Computed values

Within DFT-PBE, a two-dimensional crystal of MnZnPCl (remark: not the ground state) is found to have a mean in-plane Young's modulus of the sheet of 43.35 N/m and a largest spin moment on one atom of 4.163 μB.
cubic barium stannate was studied in PW91, where its theoretical smallest direct gap equals 0.956 eV. In experiments on BaSnO3 (Pm-3m), the smallest direct gap is 3.1 eV (cubic perovskite, single crystal, optical transmission).